First-principles data

| crystal | space group | case | experiment | method | remark | result |
|---|---|---|---|---|---|---|
| orthorhombic KCNS | - | under uniaxial strain of +3% in the [100] direction | - | DFT (PBEsol) | - | energy relative to the unstrained cell 1.015 meV/atom; uniaxial stress, positive in tension 0.586 GPa |
| C2H2N6O4 | P21/c | - | - | DD-PBE0 | - | calculated smallest direct gap 6.910 eV |
| TiGeO4 | I-4, tetragonal | +0.75% isotropic strain within the (001) plane | - | MACE-MPA-0+D3(BJ) (machine-learned potential) | - | volume 19.8 Å³ per atom |
| Ca4ZnCu5Al2 | Amm2, orthorhombic | - | - | PET-OMAD-S (machine-learned potential) | - | formation energy -0.21 eV per atom |
| RuCo6Ag3 | P3m1, trigonal | under uniaxial strain of +2.4% in the [1-100] direction | - | HSE06 hybrid DFT | - | calculated band gap 0.00 eV |
| V3NP | I4/mcm | - | - | DFT (PBEsol) | - | volume 11.1 Å³ per atom |
| Se | C2/m, monoclinic | 8 GPa | Se (P21/c) at ambient pressure: volume = 30.13 Å³/atom (diffraction) | r²SCAN+D3(BJ) | doubtful: the k-mesh, or the interpolation on it, may be too coarse | volume 21.1 Å³ per atom |
| HfZr2S3Te3 | Cm, monoclinic | - | - | rev-vdW-DF2 | - | formation energy -1.28 eV per atom |
| SrLaZn2Si2 | P-3m1, trigonal | +0.75% isotropic strain within the (0001) plane | - | r2SCAN meta-GGA | - | volume 23.4 Å³ per atom |
| Rb2CdGeSe4 | C2, monoclinic | - | - | r2SCAN meta-GGA | - | volume 32.8 Å³ per atom |
| Mn3NP | Cmcm, orthorhombic | - | - | MACE-MPA-0 (machine-learned potential) | without LO-TO splitting | highest zone-center phonon frequency 504 cm⁻¹ |
| NdSH | P4/nmm | - | - | HSE06 hybrid DFT | - | net magnetic moment 1.00 μB per atom |
| RbErS2 | R-3m, rhombohedral | under uniaxial strain of +1% in the [1-100] direction | unstrained RbErS2 (R-3m): volume = 26.67 Å³/atom (293 K, diffraction) | SevenNet-0 (machine-learned potential) | - | volume 27.4 Å³ per atom |
| NbCo6Ti5 | Cmmm | at 4 GPa | - | SevenNet-0 (machine-learned potential) | - | volume 13.2 Å³ per atom |
| ordered Mg0.4Zn0.6Te | Imm2, orthorhombic | - | - | HSE06 hybrid DFT | - | density 4.762 g/cm³; mean distance to the nearest neighbour 2.687 Å; lattice constant a 4.421 Å; lattice constant b 22.25 Å; lattice constant c 6.259 Å; mean distance from the Te site to its 4 nearest neighbours 2.716 Å |
| Y2Fe2In | Cmmm | - | - | SevenNet-l3i5 (machine-learned potential) | - | shear modulus (Hill average) 25.03 GPa; Young's modulus (Hill average) 67.25 GPa; Poisson's ratio (Hill average) 0.343; longitudinal speed of sound in a polycrystal 4.074 km/s; transverse speed of sound in a polycrystal 1.989 km/s; elastic Debye temperature 240.3 K |
| IrHgS4 | P2/m | - | - | PET-MAD-S 1.6 (machine-learned potential) | - | formation energy -0.27 eV per atom |
| Na3RuF7 | Cm, monoclinic | - | - | DFT (PBEsol) | - | bulk modulus 29 GPa |
| LiFeI4 | P2/m, monoclinic | AFM stacking of FM (100) layers | - | vdW-DF-cx | doubtful: it includes the strain energy of another functional's geometry | energy relative to the ferromagnetic start -20.39 meV per Fe atom |
| Ti3V2C3N2 | I4/mmm, tetragonal | - | - | MACE-MPA-0 (machine-learned potential) | - | volume 9.5 Å³ per atom |
| Pb2Sn3HgTe6 | C2/m, monoclinic | - | - | TASK | - | density of states within about 0.4 eV of the Fermi level 0.265 states/eV per atom |
| MgFe2O3 | C2/m, monoclinic | - | - | DFT (PBEsol) | - | density of states within about 0.4 eV of the Fermi level 0.401 states/eV per atom; spin polarisation near the Fermi level -85.76 %; largest spin moment on one atom 3.593 μB |
| CrFe2S4 | Cm, monoclinic | - | - | DFT (PBEsol) | - | volume 12.9 Å³ per atom |
| YAuTe2 | P-3m1, trigonal | lattice fixed to that of YAgTe2 | - | DFT-LDA | - | calculated band gap 0.00 eV |
| CsRbPdGe2 | P-6m2 | - | - | DFT-LDA | doubtful: the gap is so narrow that the bands may be inverted | mean electron effective mass 0.32 electron masses |
| MgAl2SnO6 | P-3m1, trigonal | 4.5 GPa | - | HSE06+D3 | - | lattice constant a 3.060 Å; lattice constant c 13.03 Å; density 4.607 g/cm³; mean distance to the nearest neighbour 1.861 Å; shortest distance from Mg to its first shell of neighbours 2.073 Å; longest distance from Mg to its first shell of neighbours 2.073 Å |
| MgB2GeO6 | R-3, rhombohedral | applied [1-100]–[0001] shear of +3% | - | DFT-LDA | - | mean electron effective mass 1.24 electron masses |
| LaMoN2 | R-3m, rhombohedral | lattice fixed to that of InMoN2 | - | DFT (PBEsol) | - | mean distance to the nearest neighbour 2.271 Å; mean distance from the La site to its 12 nearest neighbours 2.821 Å |
| Lu3Si7 | Cmmm | - | - | DFT (PBEsol) | - | formation energy -0.50 eV per atom |
| NaInAsH | P63mc, hexagonal | - | - | DFT-LDA | - | shear modulus (Hill average) 20.66 GPa; Young's modulus (Hill average) 51.00 GPa; elastic constant C11 84.48 GPa; elastic constant C12 28.86 GPa; elastic constant C13 18.70 GPa |
| Mg2P2O7 | P21/c, monoclinic | - | - | HSE06 hybrid DFT | - | calculated band gap 7.53 eV |
| SrTaO3 | I4/mcm, tetragonal | under uniaxial strain of +1% in the [110] direction | - | r2SCAN meta-GGA | - | volume 13.2 Å³ per atom |